| crystal | space group | case | experiment | method | volume [Å³/atom] |
|---|---|---|---|---|---|
| AuCu3-type NpPd3 | - | - | volume = 17.17 Å³/atom (diffraction) | DFT (r2SCAN) | 17.6 |
| Mn2SnBr6 | C2/m, monoclinic | - | - | r2SCAN+U+rVV10 | 29.4 |
| ZnO0.969S0.031 | F-43m, cubic | random-alloy phase | - | DFT (r2SCAN) | 12.0 |
| Bi2S1.5Se1.5 | Pnma, orthorhombic | random-alloy phase | - | r2SCAN+rVV10 | 26.8 |
| Y5.333Sc0.667WO12 | R-3, rhombohedral | random-alloy phase | - | DFT (r2SCAN) | 13.3 |
| WMoTe4 | Cm, monoclinic | - | - | r2SCAN+rVV10 | 26.3 |
| o-Zr3N4 | - | - | Zr3N4 (I-43d): volume = 10.94 Å³/atom (diffraction) | DFT (r2SCAN) | 12.4 |
| tetragonal CeC2 | I4/mmm | - | volume = 16.21 Å³/atom (diffraction) | DFT (r2SCAN) | 15.5 |
| Ga0.1Sc0.9TaO4 | P2/c, monoclinic | random-alloy phase | - | DFT (r2SCAN) | 11.5 |
| Pb3O4 | P42/mbc | - | volume = 18.20 Å³/atom (293 K, diffraction) | DFT (r2SCAN) | 18.8 |
| Zr0.733Y0.267Si | Cmcm, orthorhombic | random-alloy phase | - | DFT (r2SCAN) | 18.6 |
| CdSn0.1Si0.9P2 | I-42d, tetragonal | random-alloy phase | - | r2SCAN+rVV10 | 21.4 |
| Ba2GeAs2 | P2_1/c, monoclinic | - | - | r2SCAN+rVV10 | 31.2 |
| Ca4Bi1.467Sb0.533O | I4/mmm, tetragonal | random-alloy phase | - | r2SCAN+rVV10 | 25.9 |
| rhombohedral Ca3SiO5 | R3m, rhombohedral | - | volume = 13.10 Å³/atom (diffraction) | DFT (r2SCAN) | 13.6 |
| V2SeS3 | C2/m, monoclinic | - | - | r2SCAN+rVV10 | 18.9 |
| Mn0.5Co0.5Sn2 | I4/mcm, tetragonal | random-alloy phase | - | DFT (r2SCAN) | 19.7 |
| SrPt5 | P6/mmm, hexagonal | - | volume = 18.35 Å³/atom (diffraction) | DFT (r2SCAN) | 18.7 |
| Ba2La2Co4O11 | Pmmm, orthorhombic | - | - | DFT (r2SCAN) | 12.7 |
| CdZnSi2As4 | I-4, tetragonal | - | - | DFT (r2SCAN) | 22.7 |
| Ir2S2BrCl | Pmm2 | - | - | r2SCAN+rVV10 | 20.9 |
| Cu2Hg0.25Mn0.75GeS4 | Pmn2_1, orthorhombic | random-alloy phase | - | DFT (r2SCAN) | 19.2 |
| SrHfO3 | Cmcm | - | - | DFT (r2SCAN) | 13.7 |
| LuMnRh2 | Fm-3m, cubic | - | - | DFT (r2SCAN) | 16.2 |
| Lu0.125Gd0.875TaO4 | P2/c, monoclinic | random-alloy phase | - | DFT (r2SCAN) | 12.5 |
| (Ta0.25V0.75)2O5 | C2/c, monoclinic | random-alloy phase | - | DFT (r2SCAN) | 10.7 |
| SrSi0.75Ge0.25O3 | C2/c | random alloy | - | DFT (r2SCAN) | 15.2 |
| Ge3Te4 | R-3m, rhombohedral | - | - | r2SCAN+rVV10 | 27.2 |
| Ta0.25Ho0.75B2 | P6/mmm, hexagonal | random-alloy phase | - | DFT (r2SCAN) | 11.0 |
| HfSe | P-6m2, hexagonal | - | - | DFT (r2SCAN) | 19.3 |
| ZrHSI | R3m, rhombohedral | - | - | r2SCAN+rVV10 | 19.8 |
| MgGe2O5 | P-1 | - | - | DFT (r2SCAN) | 10.1 |